First-principles data

* Sn [Pm-3m]: CHGNet 0.3.0 (machine-learned potential) average volume per atom 31.1 Å3/atom; vs measured: Sn (I41/amd): volume = 27.05 Å³/atom (diffraction)
* palladium cobalt boride (PdCoB2) [I-4m2, tetragonal]: GGA-PBE average volume per atom 9.2 Å3/atom
* cubic aluminium phosphide, (001) biaxial strain, ε = +2%: HSE06@PBE calculated bandgap 2.07 eV; vs measured: unstrained AlP (F-43m): band gap = 2.45 eV (300 K)
* intermetallic Fe2PtPd9 [P4/mmm, tetragonal]: EAM (force field) (remark: without LO-TO splitting) highest phonon wavenumber at q = 0 (without LO–TO splitting) 224 cm⁻¹
* titanium zirconium nitride (TiZrN2) [P-6m2, hexagonal], at the lattice parameters of HfZrN2: GGA-PBEsol density of states N(E) averaged over approximately EF ± 0.2 eV 0.687 states/eV per atom, mean magnitude of the group velocity on the Fermi surface 2.622 10⁵ m/s, spin polarization ratio near the Fermi energy 23.66 %, highest spin moment of any atom 0.327 Bohr magnetons
* CsCl-type SiRu [Pm-3m], +0.8% biaxial strain in the (001) plane: PET-OMat-S (machine-learned potential) (remark: without LO-TO splitting) highest phonon wavenumber at q = 0 (without LO–TO splitting) 221 cm⁻¹
* TaNbO5 [Pmn21], +1.5% biaxial strain in the (001) plane: GGA-PBEsol longest center-to-vertex distance in the O coordination polyhedron 2.194 Å, perpendicular strain ε⊥ along the (001) normal -1.233 %
* hafnium molybdenum nitride (HfMoN2) [P-6m2, hexagonal]: PET-MAD-S 1.6 (machine-learned potential) incompressibility 237 GPa
* intermetallic WMo [Cmmm, orthorhombic], (100) biaxial strain, ε = -1%: GGA-PBE longest center-to-vertex distance in the Mo coordination polyhedron 2.737 Å, perpendicular strain ε⊥ along the (100) normal 0.717 %
* Be3B2O6 [P4_2/mnm, tetragonal], under uniaxial strain of -1% in the [100] direction: GGA-PBEsol average volume per atom 6.9 Å3/atom
* gallium aluminum nitride (GaAlN2) [R3m, rhombohedral]: revPBE calculated min. direct gap 2.810 eV
* SnPtS2Se2, sheet: PW91 calculated bandgap 0.88 eV
* intermetallic Pd3HgCd3Sn [Pm, monoclinic]: SevenNet-l3i5 (machine-learned potential) average volume per atom 19.1 Å3/atom
* Cd4Se3Te [P3m1, trigonal], under uniaxial strain of +1.5% in the [0001] direction: GGA-PBEsol ΔE vs. the undeformed cell 1.129 meV per atom, stress along the uniaxial loading direction (positive for tension) 0.803 GPa
* niobium tantalum nitride (Nb2TaN3) [C2/m, monoclinic]: GGA-PBEsol mean Ta-site bond distance (CN = 6) 2.181 Å
* Cu15Al4 [P4/mmm], -3% biaxial strain in the (001) plane: GGA-PBE (remark: doubtful) ΔE vs. the undeformed cell 11.68 meV per atom
* rock-salt potassium bromide [Fm-3m, cubic]: GGA-PBEsol average volume per atom 35.2 Å3/atom; vs measured: volume = 35.94 Å³/atom (diffraction)
* cubic perovskite STO: RPBE average volume per atom 12.6 Å3/atom; vs measured: volume = 11.85 Å³/atom (diffraction)
* thiospinel CoNi2S4 [Fd-3m, cubic]: GGA-PBE average volume per atom 14.8 Å3/atom
* intermetallic MnCoPd3Ni3 [P-4m2, tetragonal], (100) biaxial strain, ε = +3%: PET-OMat-S (machine-learned potential) ΔE vs. the undeformed cell 10.31 meV per atom, average in-plane stress (tensile positive) 3.902 GPa
* Mo2SSe3 [P-3m1], +0.75% biaxial strain in the (0001) plane: GFN1-xTB (tight binding) (remark: doubtful: it relaxed to a cell whose proportions differ from the given one's by over 8%) mh* (harmonic average over directions) 1.096 m_0, ΔE vs. the undeformed cell 1.110 meV per atom, average in-plane stress (tensile positive) 1.179 GPa
* intermetallic RuFeZn2 [P4/mmm, tetragonal], external pressure of 6 GPa: GGA-PBE unit cell dimension a 3.082 Å, c-axis length 5.448 Å, mass density 9.233 g/cm3, mean NN distance 2.564 Å, mean Zn-site bond distance (CN = 14) 2.738 Å
* strontium titanium niobium oxide (Sr2TiNbO6) [P4/mmm, tetragonal]: GGA-PBE density of states N(E) averaged over approximately EF ± 0.2 eV 0.209 states/eV per atom
* In5GaAsP2Sb3 [Pm, monoclinic], +5.4% shear, axes [010] and [001]: HSE03 (remark: doubtful: the step to a band edge, which was taken from another method's bands, may not hold here) calculated bandgap 0.00 eV